Relaxed structures from a DFT study of Ag on Ta's site in Ta3N5 (Cmcm)

They can include metastable forms and reference structures, such as a clean host or a free molecule. Learned potentials proposed many of the starting structures, and made any amorphous part.

A periodic cell (AgN100Ta59, charge -1, atomic moments summing to 0.8 μB), relaxed in r2SCAN:
160
Lattice="5.8084 -5.1308 10.2984 5.8084 -5.1308 -10.2984 13.553 5.1308 0" pbc="T T T"
Ta 15.487 -1.363 -9.682
N 13.553 -1.965 -9.539
N 5.805 -4.645 -9.088
Ta 9.68 -3.106 -7.728
Ta 13.553 -3.113 -7.728
N 11.62 -2.43 -7.729
N 15.486 -2.427 -7.731
N 5.806 -4.718 -6.586
N 13.554 -4.651 -6.377
N 9.681 -4.647 -6.376
N 15.488 0.484 -6.38
N 5.806 -2.009 -5.888
N 9.7 -1.962 -5.92
N 13.561 -1.973 -5.915
N 17.424 -1.982 -5.918
N 21.298 -1.98 -5.919
Ta 9.674 -6.501 -5.775
Ta 11.631 -1.369 -5.767
Ta 15.498 -1.37 -5.775
Ta 19.361 -1.352 -5.762
Ta 7.77 -1.401 -5.731
Ag 5.807 -3.735 -4.608
Ta 9.703 -3.772 -4.526
Ta 13.563 -3.766 -4.534
Ta 17.431 -3.764 -4.534
Ta 15.469 1.359 -4.53
N 11.635 -3.151 -4.39
N 15.493 -3.164 -4.39
N 19.362 -3.181 -4.391
N 3.786 -3.108 -4.362
N 7.831 -3.109 -4.364
N 13.537 1.98 -4.39
N 19.364 -0.549 -3.972
N 9.686 -5.623 -3.927
N 13.554 -5.618 -3.926
N 7.773 -0.477 -3.903
N 11.624 -0.482 -3.924
N 15.486 -0.492 -3.928
N 11.618 -7.835 -2.575
Ta 9.68 -7.15 -2.578
Ta 13.56 -7.152 -2.576
N 9.711 -2.71 -2.558
N 13.563 -2.713 -2.572
N 17.428 -2.704 -2.576
N 21.298 -2.7 -2.577
Ta 3.879 -2.028 -2.573
Ta 7.748 -2.028 -2.575
Ta 11.629 -2.021 -2.572
Ta 15.498 -2.021 -2.577
Ta 19.364 -1.981 -2.586
N 11.609 2.421 -2.572
N 15.462 2.419 -2.557
Ta 13.55 3.111 -2.574
N 5.811 -2.578 -2.454
N 9.681 -5.613 -1.23
N 13.562 -5.614 -1.23
N 17.433 -5.613 -1.229
N 21.294 -5.611 -1.229
N 3.852 -0.479 -1.215
N 7.774 -0.481 -1.214
N 11.623 -0.486 -1.225
N 15.484 -0.486 -1.228
N 19.36 -0.464 -1.233
N 9.677 -8.293 -0.764
N 13.553 -8.291 -0.763
N 11.63 -3.161 -0.751
N 15.496 -3.162 -0.758
N 19.362 -3.147 -0.766
N 9.677 1.975 -0.758
N 3.858 -3.163 -0.748
N 7.761 -3.163 -0.748
N 13.54 1.973 -0.749
Ta 11.615 -8.893 -0.634
Ta 9.691 -3.761 -0.622
Ta 13.561 -3.764 -0.62
Ta 17.432 -3.758 -0.626
Ta 21.292 -3.756 -0.628
Ta 5.809 -3.736 -0.641
Ta 7.746 1.366 -0.618
Ta 11.609 1.365 -0.617
Ta 15.481 1.368 -0.621
Ta 9.677 -6.499 0.615
Ta 13.556 -6.502 0.616
Ta 17.428 -6.498 0.614
Ta 3.868 -1.365 0.619
Ta 7.754 -1.37 0.618
Ta 11.621 -1.374 0.62
Ta 15.487 -1.37 0.617
Ta 19.358 -1.351 0.615
Ta 13.548 3.755 0.616
N 11.616 -7.096 0.736
N 15.492 -7.098 0.758
N 5.811 -1.959 0.758
N 9.689 -1.974 0.769
N 13.556 -1.975 0.766
N 17.426 -1.966 0.758
N 21.292 -1.964 0.754
N 11.61 3.162 0.761
N 15.484 3.161 0.761
N 9.688 -4.653 1.225
N 13.558 -4.654 1.224
N 5.806 -4.64 1.228
N 17.428 -4.646 1.222
N 21.291 -4.641 1.221
N 3.869 0.488 1.23
N 7.744 0.484 1.229
N 11.605 0.478 1.224
N 15.483 0.478 1.224
Ta 11.612 -8.224 2.554
N 9.675 -7.538 2.575
N 13.554 -7.537 2.577
Ta 5.803 -3.112 2.565
Ta 9.68 -3.126 2.579
Ta 13.548 -3.128 2.58
Ta 17.421 -3.114 2.569
Ta 21.29 -3.104 2.567
N 3.871 -2.43 2.57
N 7.747 -2.44 2.576
N 11.618 -2.442 2.577
N 15.486 -2.441 2.573
N 19.357 -2.426 2.567
Ta 11.614 2.012 2.573
Ta 15.48 2.014 2.571
N 13.548 2.665 2.55
N 9.698 -4.664 3.931
N 13.531 -4.665 3.931
N 5.799 -4.646 3.923
N 17.433 -4.648 3.921
N 11.61 0.475 3.921
N 15.491 0.478 3.921
N 5.806 -1.969 4.385
N 9.679 -1.971 4.386
N 13.551 -1.971 4.386
N 17.418 -1.971 4.381
N 21.277 -1.963 4.376
Ta 7.741 -1.372 4.528
Ta 11.614 -1.373 4.531
Ta 15.484 -1.37 4.53
Ta 19.347 -1.365 4.532
Ta 9.652 -6.528 4.568
Ta 5.808 -3.761 5.761
Ta 9.681 -3.772 5.761
Ta 13.551 -3.774 5.761
Ta 17.42 -3.763 5.765
Ta 15.487 1.37 5.764
N 3.874 -3.163 5.909
N 7.746 -3.162 5.907
N 11.617 -3.169 5.912
N 15.485 -3.163 5.908
N 9.654 -5.607 6.394
N 11.617 -0.488 6.372
N 15.492 -0.485 6.372
N 19.357 -0.48 6.374
N 9.682 -2.698 7.724
N 13.553 -2.7 7.724
Ta 11.622 -2.021 7.723
Ta 15.489 -2.019 7.722
N 19.357 -0.485 9.068
N 11.617 -3.162 9.538
Ta 9.679 -3.765 9.68

A periodic cell (AgN100Ta59, charge +1, atomic moments summing to 0.7 μB), relaxed in r2SCAN with forces of up to 0.30 eV/Å left:
160
Lattice="5.8084 -5.1308 10.2984 5.8084 -5.1308 -10.2984 13.553 5.1308 0" pbc="T T T"
Ta 15.501 -1.37 -9.696
N 13.565 -1.953 -9.554
N 5.794 -4.645 -9.13
N 15.478 -2.443 -7.755
Ta 9.679 -3.103 -7.699
Ta 13.538 -3.123 -7.746
N 11.624 -2.418 -7.747
N 5.798 -4.715 -6.486
N 13.556 -4.667 -6.387
N 9.716 -4.637 -6.368
N 15.562 0.452 -6.353
Ta 19.332 -1.379 -5.962
N 13.538 -2.004 -5.938
N 17.383 -2.001 -5.935
N 9.704 -1.945 -5.942
N 21.292 -1.918 -5.909
Ta 11.617 -1.368 -5.774
Ta 15.454 -1.404 -5.787
Ta 9.68 -6.474 -5.742
Ta 7.73 -1.377 -5.744
Ta 13.547 -3.772 -4.544
Ta 9.688 -3.726 -4.526
Ta 17.432 -3.733 -4.53
Ta 15.344 1.316 -4.47
Ag 5.765 -3.533 -4.437
N 15.486 -3.187 -4.389
N 11.632 -3.129 -4.392
N 7.852 -3.033 -4.379
N 19.35 -3.012 -4.359
N 13.532 1.894 -4.401
N 9.672 -5.597 -3.919
N 13.54 -5.622 -3.926
N 15.211 -0.557 -3.932
N 11.587 -0.475 -3.924
N 18.38 -0.517 -3.864
N 7.721 -0.435 -3.91
N 17.603 0.401 -3.881
N 15.599 2.416 -2.713
N 11.615 -7.825 -2.594
Ta 9.677 -7.13 -2.58
Ta 13.549 -7.141 -2.572
N 13.546 -2.762 -2.561
N 21.281 -2.647 -2.56
Ta 15.438 -2.055 -2.565
Ta 7.752 -1.992 -2.612
Ta 11.623 -2.013 -2.571
N 11.644 2.481 -2.594
Ta 13.576 3.128 -2.579
N 17.373 -2.771 -2.545
N 9.72 -2.685 -2.538
N 5.764 -2.473 -2.425
Ta 19.314 -2.072 -2.44
Ta 3.906 -1.81 -2.424
N 19.404 -0.455 -1.284
N 9.692 -5.599 -1.229
N 13.547 -5.616 -1.214
N 17.394 -5.609 -1.218
N 21.321 -5.588 -1.227
N 7.807 -0.452 -1.23
N 11.663 -0.468 -1.235
N 15.551 -0.495 -1.23
N 3.843 -0.421 -1.161
N 9.683 -8.284 -0.773
N 13.552 -8.275 -0.759
N 19.347 -3.164 -0.769
N 7.748 -3.146 -0.773
N 9.707 1.986 -0.783
N 13.601 1.978 -0.813
N 15.469 -3.158 -0.715
N 3.857 -3.134 -0.705
N 11.624 -3.141 -0.733
Ta 11.627 -8.868 -0.622
Ta 13.535 -3.775 -0.598
Ta 17.379 -3.774 -0.604
Ta 5.812 -3.714 -0.646
Ta 9.684 -3.744 -0.631
Ta 21.329 -3.745 -0.601
Ta 15.526 1.344 -0.61
Ta 7.761 1.392 -0.637
Ta 11.644 1.382 -0.639
Ta 9.687 -6.478 0.607
Ta 13.523 -6.495 0.647
Ta 17.439 -6.49 0.635
Ta 11.641 -1.362 0.61
Ta 15.501 -1.379 0.63
Ta 7.749 -1.346 0.587
Ta 19.384 -1.347 0.639
Ta 13.56 3.783 0.567
N 11.606 -7.095 0.746
N 9.687 -1.941 0.748
Ta 3.866 -1.367 0.706
N 11.635 3.165 0.743
N 15.487 -7.097 0.76
N 5.811 -1.954 0.762
N 13.567 -1.955 0.779
N 17.448 -1.961 0.773
N 21.3 -1.969 0.755
N 15.48 3.174 0.785
N 5.809 -4.632 1.205
N 9.683 -4.626 1.226
N 13.526 -4.644 1.245
N 17.432 -4.641 1.245
N 21.298 -4.649 1.228
N 3.877 0.497 1.249
N 7.727 0.495 1.209
N 11.628 0.497 1.204
N 15.482 0.493 1.22
N 9.666 -7.569 2.545
Ta 9.685 -3.06 2.535
Ta 11.619 -8.288 2.624
N 13.553 -7.577 2.576
Ta 21.327 -3.156 2.602
Ta 5.838 -3.107 2.568
Ta 13.559 -3.099 2.596
Ta 17.438 -3.092 2.587
N 3.878 -2.434 2.576
N 7.747 -2.404 2.57
N 11.624 -2.408 2.574
N 15.509 -2.412 2.588
N 19.403 -2.406 2.582
Ta 11.58 2.003 2.56
Ta 15.503 2.025 2.578
N 13.539 2.727 2.582
N 5.875 -4.659 3.907
N 9.631 -4.581 3.888
N 13.615 -4.618 3.938
N 17.429 -4.631 3.926
N 11.601 0.481 3.915
N 15.48 0.521 3.932
N 11.593 -6.932 4.264
Ta 9.703 -6.385 4.358
N 5.805 -1.991 4.394
N 9.682 -2.009 4.421
N 13.56 -1.927 4.386
N 17.456 -1.934 4.397
N 21.375 -2.07 4.492
Ta 7.743 -1.375 4.532
Ta 11.624 -1.354 4.538
Ta 19.409 -1.365 4.51
Ta 15.501 -1.333 4.537
Ta 5.807 -3.758 5.768
Ta 9.678 -3.751 5.802
Ta 17.376 -3.773 5.759
Ta 13.553 -3.743 5.751
Ta 15.462 1.426 5.78
N 3.859 -3.156 5.913
N 7.743 -3.18 5.919
N 11.615 -3.164 5.917
N 15.487 -3.119 5.912
N 9.691 -5.71 6.275
N 19.37 -0.502 6.346
N 11.656 -0.469 6.373
N 15.462 -0.436 6.373
N 9.68 -2.715 7.721
N 13.561 -2.653 7.73
Ta 11.629 -2.001 7.719
Ta 15.497 -1.979 7.719
N 19.406 -0.472 9.031
N 11.624 -3.146 9.535
Ta 9.687 -3.67 9.746

A periodic cell (AgN100Ta59, charge +4), relaxed in r2SCAN with forces of up to 0.34 eV/Å left:
160
Lattice="5.8084 -5.1308 10.2984 5.8084 -5.1308 -10.2984 13.553 5.1308 0" pbc="T T T"
Ta 15.488 -1.374 -9.692
N 13.549 -1.947 -9.541
N 5.798 -4.661 -9.039
Ta 9.663 -3.103 -7.701
Ta 13.513 -3.119 -7.739
N 11.593 -2.413 -7.736
N 15.465 -2.449 -7.74
N 13.546 -4.652 -6.384
N 9.72 -4.64 -6.373
N 5.885 -4.655 -6.305
N 15.556 0.477 -6.344
Ta 19.369 -1.461 -6.055
N 21.326 -1.928 -5.956
N 13.521 -1.976 -5.938
N 9.661 -1.946 -5.916
N 17.396 -1.923 -5.936
Ta 9.697 -6.482 -5.76
Ta 11.594 -1.355 -5.778
Ta 15.441 -1.385 -5.791
Ta 7.722 -1.337 -5.799
Ta 9.702 -3.762 -4.527
Ta 13.536 -3.763 -4.543
Ag 5.857 -3.68 -4.476
Ta 17.422 -3.683 -4.53
Ta 15.247 1.363 -4.495
N 15.488 -3.169 -4.4
N 7.817 -3.059 -4.411
N 11.617 -3.134 -4.404
N 19.364 -2.836 -4.407
N 13.462 1.92 -4.402
N 9.669 -5.61 -3.925
N 13.536 -5.61 -3.926
N 11.553 -0.468 -3.936
N 15.22 -0.53 -3.933
N 7.754 -0.439 -3.942
N 17.43 0.471 -3.841
N 18.227 -0.299 -3.566
N 15.582 2.459 -2.746
N 11.61 -7.845 -2.571
Ta 9.682 -7.141 -2.563
Ta 13.543 -7.132 -2.573
N 9.684 -2.672 -2.581
N 13.527 -2.734 -2.578
N 17.389 -2.714 -2.559
N 5.744 -2.598 -2.622
Ta 7.741 -1.972 -2.619
Ta 11.601 -1.996 -2.586
Ta 15.423 -2.046 -2.566
N 11.617 2.502 -2.591
Ta 13.537 3.158 -2.569
N 21.293 -2.679 -2.546
Ta 3.881 -1.797 -2.466
Ta 19.348 -2.103 -2.373
N 19.404 -0.476 -1.284
N 9.677 -5.601 -1.231
N 13.526 -5.605 -1.218
N 17.375 -5.591 -1.218
N 21.32 -5.589 -1.218
N 11.648 -0.453 -1.247
N 15.546 -0.482 -1.25
N 3.861 -0.42 -1.186
N 7.731 -0.445 -1.247
N 9.692 -8.28 -0.75
N 13.544 -8.268 -0.752
N 3.874 -3.132 -0.765
N 7.719 -3.136 -0.812
N 11.594 -3.132 -0.763
N 9.684 1.993 -0.784
N 13.597 1.989 -0.818
N 19.349 -3.195 -0.748
N 15.452 -3.147 -0.736
Ta 11.623 1.395 -0.652
Ta 11.63 -8.858 -0.591
Ta 13.508 -3.758 -0.614
Ta 17.355 -3.77 -0.59
Ta 21.348 -3.759 -0.584
Ta 5.811 -3.726 -0.615
Ta 9.662 -3.735 -0.643
Ta 7.737 1.404 -0.64
Ta 15.526 1.352 -0.621
Ta 9.67 -6.463 0.608
Ta 13.527 -6.472 0.634
Ta 17.424 -6.486 0.633
Ta 15.486 -1.378 0.615
Ta 7.733 -1.332 0.578
Ta 11.616 -1.347 0.594
Ta 13.558 3.774 0.57
N 5.806 -1.981 0.736
N 9.664 -1.938 0.722
Ta 3.87 -1.355 0.675
Ta 19.371 -1.368 0.674
N 11.63 3.172 0.748
N 11.601 -7.104 0.776
N 15.471 -7.094 0.762
N 17.434 -1.959 0.765
N 21.296 -1.969 0.758
N 13.547 -1.941 0.753
N 15.492 3.175 0.768
N 21.302 -4.652 1.244
N 5.821 -4.64 1.191
N 9.664 -4.61 1.211
N 13.512 -4.624 1.231
N 17.402 -4.633 1.24
N 3.867 0.5 1.239
N 7.71 0.502 1.204
N 11.593 0.507 1.196
N 15.51 0.496 1.197
Ta 9.678 -3.042 2.525
Ta 11.544 1.996 2.545
Ta 15.56 2.006 2.547
N 13.555 2.693 2.549
Ta 11.612 -8.249 2.602
N 9.661 -7.554 2.552
N 13.535 -7.54 2.583
Ta 5.85 -3.105 2.573
Ta 13.525 -3.069 2.572
Ta 17.402 -3.083 2.585
Ta 21.317 -3.146 2.596
N 3.901 -2.435 2.553
N 7.743 -2.385 2.562
N 11.603 -2.37 2.561
N 15.48 -2.394 2.575
N 19.384 -2.403 2.58
N 5.863 -4.648 3.903
N 9.644 -4.57 3.875
N 13.509 -4.602 3.917
N 17.38 -4.621 3.921
N 11.598 0.52 3.926
N 15.48 0.532 3.926
N 11.556 -7.03 4.348
Ta 9.673 -6.372 4.353
N 5.81 -1.995 4.388
N 9.678 -1.995 4.419
N 13.537 -1.921 4.377
N 17.424 -1.922 4.387
N 21.35 -2.049 4.496
Ta 7.744 -1.362 4.531
Ta 11.615 -1.323 4.544
Ta 15.469 -1.317 4.534
Ta 19.363 -1.345 4.504
Ta 17.321 -3.762 5.753
Ta 5.809 -3.749 5.776
Ta 9.672 -3.729 5.791
Ta 13.522 -3.728 5.756
Ta 15.481 1.443 5.766
N 3.857 -3.153 5.913
N 7.737 -3.166 5.919
N 11.599 -3.13 5.916
N 15.45 -3.096 5.904
N 9.685 -5.696 6.263
N 19.348 -0.491 6.345
N 11.678 -0.419 6.374
N 15.409 -0.411 6.373
N 9.67 -2.7 7.72
N 13.538 -2.648 7.725
Ta 11.616 -1.971 7.717
Ta 15.47 -1.961 7.718
N 19.388 -0.457 9.061
N 11.609 -3.122 9.534
Ta 9.68 -3.659 9.734

A periodic cell (AgN100Ta59, charge +3, atomic moments summing to 0.8 μB), relaxed in r2SCAN with forces of up to 0.45 eV/Å left:
160
Lattice="5.8084 -5.1308 10.2984 5.8084 -5.1308 -10.2984 13.553 5.1308 0" pbc="T T T"
Ta 15.498 -1.369 -9.696
N 13.56 -1.946 -9.55
N 5.802 -4.655 -9.074
Ta 9.675 -3.099 -7.704
Ta 13.527 -3.118 -7.746
N 11.612 -2.414 -7.745
N 15.476 -2.448 -7.749
N 5.831 -4.684 -6.365
N 13.554 -4.654 -6.388
N 9.725 -4.636 -6.376
N 15.563 0.474 -6.351
Ta 19.365 -1.453 -6.071
N 21.326 -1.926 -5.958
N 13.534 -1.981 -5.944
N 9.685 -1.941 -5.936
N 17.4 -1.939 -5.937
Ta 9.698 -6.472 -5.756
Ta 7.73 -1.352 -5.779
Ta 11.607 -1.357 -5.78
Ta 15.449 -1.383 -5.782
Ta 13.542 -3.763 -4.549
Ag 5.852 -3.672 -4.472
Ta 9.697 -3.74 -4.531
Ta 17.43 -3.69 -4.527
Ta 15.262 1.358 -4.495
N 15.495 -3.174 -4.403
N 11.629 -3.124 -4.403
N 7.842 -3.047 -4.402
N 19.362 -2.836 -4.395
N 13.477 1.917 -4.406
N 9.675 -5.603 -3.928
N 13.542 -5.61 -3.928
N 11.561 -0.465 -3.935
N 15.225 -0.531 -3.937
N 7.741 -0.435 -3.933
N 17.561 0.505 -3.859
N 18.125 -0.404 -3.458
N 15.598 2.438 -2.746
N 11.615 -7.832 -2.583
Ta 9.687 -7.131 -2.571
Ta 13.549 -7.131 -2.575
N 9.704 -2.674 -2.567
N 13.543 -2.739 -2.576
N 5.752 -2.561 -2.553
Ta 7.748 -1.982 -2.625
Ta 11.613 -1.998 -2.585
Ta 15.431 -2.049 -2.573
N 11.629 2.504 -2.595
Ta 13.553 3.152 -2.574
N 17.384 -2.783 -2.548
N 21.289 -2.665 -2.546
Ta 3.902 -1.798 -2.455
Ta 19.347 -2.094 -2.383
N 15.564 -0.489 -1.25
N 19.423 -0.467 -1.281
N 9.689 -5.597 -1.233
N 13.536 -5.607 -1.218
N 17.383 -5.598 -1.218
N 21.329 -5.584 -1.222
N 11.662 -0.454 -1.247
N 3.866 -0.418 -1.182
N 7.763 -0.446 -1.246
N 9.695 -8.277 -0.76
N 13.552 -8.268 -0.758
N 7.737 -3.137 -0.804
N 11.612 -3.131 -0.756
N 9.697 1.995 -0.79
N 13.604 1.986 -0.824
N 19.353 -3.187 -0.747
N 3.87 -3.137 -0.749
N 15.459 -3.147 -0.727
Ta 11.634 1.395 -0.654
Ta 11.634 -8.857 -0.598
Ta 13.522 -3.762 -0.609
Ta 17.362 -3.773 -0.597
Ta 21.349 -3.751 -0.587
Ta 5.819 -3.71 -0.63
Ta 9.676 -3.734 -0.642
Ta 15.532 1.347 -0.623
Ta 7.75 1.401 -0.644
Ta 9.682 -6.464 0.607
Ta 13.53 -6.479 0.637
Ta 17.435 -6.485 0.633
Ta 11.631 -1.351 0.595
Ta 15.497 -1.38 0.617
Ta 7.746 -1.332 0.576
Ta 13.564 3.779 0.559
N 5.816 -1.971 0.736
N 9.678 -1.937 0.727
Ta 3.876 -1.355 0.679
Ta 19.381 -1.357 0.672
N 11.637 3.171 0.74
N 11.608 -7.101 0.768
N 15.481 -7.094 0.758
N 17.444 -1.96 0.765
N 21.303 -1.964 0.756
N 13.559 -1.942 0.76
N 15.495 3.178 0.766
N 5.822 -4.633 1.194
N 9.678 -4.612 1.214
N 13.521 -4.63 1.234
N 17.415 -4.637 1.245
N 21.306 -4.649 1.239
N 3.876 0.5 1.238
N 7.723 0.502 1.202
N 11.604 0.506 1.193
N 15.508 0.494 1.197
N 9.667 -7.555 2.546
Ta 9.687 -3.044 2.526
Ta 11.55 1.994 2.543
Ta 15.56 2.01 2.545
N 13.557 2.694 2.535
Ta 11.619 -8.258 2.612
N 13.546 -7.556 2.578
Ta 5.854 -3.102 2.567
Ta 13.54 -3.077 2.579
Ta 17.416 -3.084 2.583
Ta 21.326 -3.146 2.598
N 3.904 -2.435 2.552
N 7.75 -2.386 2.562
N 11.615 -2.38 2.563
N 15.493 -2.396 2.577
N 19.394 -2.399 2.579
N 5.871 -4.646 3.902
N 9.643 -4.569 3.877
N 13.557 -4.606 3.923
N 17.4 -4.619 3.922
N 11.603 0.513 3.92
N 15.484 0.535 3.924
N 11.574 -6.992 4.31
Ta 9.69 -6.372 4.35
N 5.813 -1.991 4.388
N 9.684 -1.996 4.419
N 13.548 -1.918 4.375
N 17.435 -1.918 4.387
N 21.361 -2.052 4.493
Ta 7.749 -1.364 4.529
Ta 11.623 -1.326 4.542
Ta 15.479 -1.315 4.534
Ta 19.378 -1.344 4.502
Ta 17.333 -3.763 5.752
Ta 5.812 -3.747 5.772
Ta 9.679 -3.734 5.793
Ta 13.534 -3.732 5.751
Ta 15.479 1.449 5.764
N 3.856 -3.155 5.913
N 7.743 -3.168 5.917
N 11.608 -3.139 5.915
N 15.462 -3.094 5.904
N 9.694 -5.7 6.262
N 19.361 -0.49 6.341
N 11.685 -0.429 6.372
N 15.414 -0.408 6.371
N 9.678 -2.701 7.718
N 13.549 -2.644 7.725
Ta 11.626 -1.977 7.716
Ta 15.48 -1.959 7.716
N 19.401 -0.457 9.044
N 11.62 -3.13 9.531
Ta 9.688 -3.659 9.735

A periodic cell (AgN100Ta59, charge -4), relaxed in r2SCAN:
160
Lattice="5.8084 -5.1308 10.2984 5.8084 -5.1308 -10.2984 13.553 5.1308 0" pbc="T T T"
Ta 15.494 -1.372 -9.676
N 13.557 -1.97 -9.544
N 5.817 -4.645 -9.14
Ta 9.686 -3.116 -7.721
Ta 13.56 -3.108 -7.728
N 11.635 -2.425 -7.732
N 15.495 -2.428 -7.723
N 5.795 -4.675 -6.532
N 9.68 -4.645 -6.379
N 13.548 -4.643 -6.379
N 15.475 0.483 -6.373
N 9.707 -1.963 -5.94
N 13.568 -1.967 -5.912
N 17.443 -1.98 -5.9
N 21.293 -2 -5.925
Ta 9.656 -6.487 -5.756
Ta 11.622 -1.379 -5.763
Ta 19.375 -1.256 -5.793
Ta 7.709 -1.422 -5.738
Ta 15.511 -1.357 -5.75
Ta 13.557 -3.752 -4.534
Ta 17.437 -3.779 -4.535
Ta 9.657 -3.72 -4.528
Ta 15.5 1.408 -4.532
N 15.482 -3.152 -4.389
N 11.628 -3.147 -4.39
N 3.773 -3.014 -4.398
N 7.823 -3.028 -4.391
N 13.539 1.984 -4.399
N 19.364 -3.399 -4.325
N 9.632 -5.606 -3.925
N 13.546 -5.607 -3.929
N 19.551 -0.787 -3.942
N 11.624 -0.484 -3.915
N 15.535 -0.474 -3.917
N 7.73 -0.444 -3.902
Ag 5.729 -3.91 -3.755
N 11.612 -7.812 -2.592
Ta 9.675 -7.148 -2.586
Ta 13.552 -7.142 -2.575
N 21.326 -2.783 -2.556
N 13.562 -2.713 -2.567
N 17.41 -2.746 -2.56
Ta 19.383 -2.106 -2.607
Ta 3.863 -1.987 -2.62
Ta 7.743 -2.004 -2.619
Ta 11.624 -2.031 -2.564
Ta 15.5 -2.021 -2.583
N 11.609 2.399 -2.572
Ta 13.545 3.105 -2.572
N 9.725 -2.728 -2.542
N 15.439 2.407 -2.541
N 5.802 -2.296 -2.264
N 9.678 -5.623 -1.228
N 13.561 -5.614 -1.228
N 17.428 -5.625 -1.227
N 21.308 -5.623 -1.225
N 3.736 -0.466 -1.21
N 7.866 -0.47 -1.209
N 11.619 -0.494 -1.22
N 15.474 -0.493 -1.226
N 19.332 -0.521 -1.21
N 9.685 -8.289 -0.754
N 13.546 -8.276 -0.764
N 3.847 -3.18 -0.761
N 7.76 -3.184 -0.761
N 15.487 -3.163 -0.752
N 9.685 1.972 -0.754
Ta 5.8 -3.752 -0.664
N 11.633 -3.165 -0.738
N 19.362 -3.217 -0.699
N 13.531 1.962 -0.748
Ta 11.61 -8.895 -0.622
Ta 9.681 -3.775 -0.626
Ta 13.56 -3.772 -0.609
Ta 17.429 -3.771 -0.618
Ta 21.297 -3.768 -0.612
Ta 7.756 1.364 -0.62
Ta 11.615 1.356 -0.608
Ta 15.481 1.364 -0.627
Ta 9.695 -6.514 0.631
Ta 13.533 -6.518 0.634
Ta 17.421 -6.511 0.615
Ta 3.861 -1.371 0.601
Ta 7.753 -1.373 0.599
Ta 11.617 -1.385 0.627
Ta 15.483 -1.374 0.618
Ta 19.358 -1.363 0.607
Ta 13.549 3.766 0.607
N 11.616 -7.079 0.739
N 5.806 -1.953 0.747
N 15.493 -7.106 0.755
N 9.683 -1.98 0.765
N 13.553 -1.972 0.772
N 17.417 -1.979 0.761
N 21.291 -1.975 0.76
N 11.615 3.157 0.764
N 15.479 3.152 0.758
N 9.686 -4.658 1.229
N 13.554 -4.657 1.228
N 17.406 -4.666 1.234
N 21.309 -4.663 1.239
N 5.807 -4.632 1.211
N 3.901 0.477 1.228
N 7.729 0.481 1.231
N 11.607 0.472 1.231
N 15.479 0.471 1.226
N 13.552 2.658 2.542
N 9.658 -7.577 2.567
N 13.574 -7.579 2.566
Ta 5.793 -3.106 2.552
Ta 9.664 -3.132 2.581
Ta 13.552 -3.135 2.593
Ta 17.422 -3.124 2.57
Ta 21.287 -3.114 2.576
N 3.867 -2.43 2.561
N 7.736 -2.426 2.571
N 11.612 -2.45 2.578
N 15.486 -2.441 2.574
N 19.342 -2.444 2.57
Ta 11.628 2.02 2.584
Ta 15.475 2.016 2.57
Ta 11.612 -8.269 2.658
N 17.435 -4.657 3.926
N 5.793 -4.642 3.911
N 9.62 -4.633 3.929
N 13.602 -4.639 3.932
N 11.604 0.473 3.917
N 15.505 0.462 3.911
N 11.613 -6.916 4.239
N 5.795 -1.956 4.379
N 17.42 -1.982 4.377
N 21.267 -1.958 4.351
N 9.667 -1.946 4.373
N 13.549 -1.946 4.382
Ta 9.709 -6.542 4.549
Ta 7.728 -1.363 4.526
Ta 11.602 -1.375 4.53
Ta 15.494 -1.381 4.528
Ta 19.357 -1.368 4.522
Ta 9.668 -3.758 5.735
Ta 13.555 -3.767 5.739
Ta 5.8 -3.759 5.752
Ta 17.428 -3.77 5.764
Ta 15.487 1.344 5.753
N 3.88 -3.155 5.901
N 11.612 -3.162 5.902
N 15.49 -3.171 5.907
N 7.735 -3.149 5.903
N 9.688 -5.566 6.391
N 11.548 -0.505 6.371
N 15.559 -0.51 6.37
N 19.355 -0.478 6.365
N 9.672 -2.691 7.727
N 13.555 -2.686 7.728
Ta 11.611 -2.031 7.718
Ta 15.493 -2.026 7.722
N 19.349 -0.488 9.043
N 11.616 -3.182 9.529
Ta 9.666 -3.763 9.682

A periodic cell (AgN50Ta29, charge -2), relaxed in r2SCAN with forces of up to 0.15 eV/Å left:
80
Lattice="0 -10.2616 0 0 0 10.2984 -9.6807 -5.1308 0" pbc="T T T"
Ta -7.74 -11.638 0.591
Ta -3.862 -11.628 0.617
Ta -9.68 -6.499 0.637
Ta -5.819 -6.499 0.617
Ta -1.941 -6.507 0.591
N -5.804 -12.226 0.736
N -7.753 -7.1 0.749
N -3.885 -7.093 0.738
N -0.006 -7.101 0.732
N -1.937 -1.966 0.75
N -7.756 -9.796 1.221
N -3.891 -9.776 1.22
N -0.004 -9.782 1.249
N -1.939 -4.663 1.218
N -5.809 -4.645 1.217
N -5.831 -7.561 2.542
N -0.007 -2.48 2.54
N -3.863 -2.424 2.546
N -7.728 -12.68 2.554
Ta -7.768 -8.258 2.564
Ta -3.906 -8.23 2.557
Ta -0.018 -8.189 2.576
N -1.966 -7.549 2.553
Ta -5.808 -3.098 2.56
Ta -1.944 -3.123 2.562
N -0.015 -9.772 3.847
N -7.706 -9.777 3.922
N -3.886 -9.763 3.907
N -5.798 -4.63 3.907
N -1.981 -4.644 3.919
N -5.772 -12.202 4.335
N -3.921 -7.067 4.33
N -0.006 -6.999 4.278
N -7.759 -7.087 4.352
N -1.926 -1.957 4.358
Ta -7.735 -11.66 4.532
Ta -3.846 -11.61 4.532
Ta -5.838 -6.473 4.535
Ta -1.953 -6.525 4.526
Ta -9.677 -6.456 4.555
Ta -7.755 -8.91 5.744
Ta -3.902 -8.858 5.739
Ta -1.928 -3.775 5.74
Ta -5.788 -3.723 5.748
Ag -0.02 -8.976 5.798
N -7.604 -13.292 5.886
N -5.83 -8.252 5.904
N -2.093 -8.152 5.888
N -0.001 -3.251 5.916
N -3.851 -3.123 5.904
N -7.739 -10.728 6.386
N -3.849 -10.725 6.366
N -9.65 -5.801 6.358
N -5.839 -5.594 6.366
N -1.942 -5.594 6.383
Ta -7.729 -12.311 7.662
Ta -3.852 -12.268 7.716
N -7.742 -7.87 7.744
Ta -9.676 -7.195 7.743
Ta -1.945 -7.177 7.662
Ta -5.823 -7.139 7.72
N -1.938 -2.722 7.74
N -5.774 -12.95 7.753
N -0.005 -7.854 7.753
N -3.913 -7.824 7.764
N -7.731 -10.755 9.056
N -3.862 -10.739 9.065
N -5.817 -5.608 9.064
N -1.961 -5.622 9.057
N -0.005 -0.502 9.077
N -7.743 -13.436 9.527
N -1.946 -8.304 9.531
N -3.867 -3.16 9.546
N -5.823 -8.29 9.551
N -0.004 -3.188 9.562
Ta -7.747 -8.912 9.664
Ta -3.888 -8.885 9.663
Ta -0.01 -8.897 9.656
Ta -5.812 -3.754 9.666
Ta -1.951 -3.779 9.664
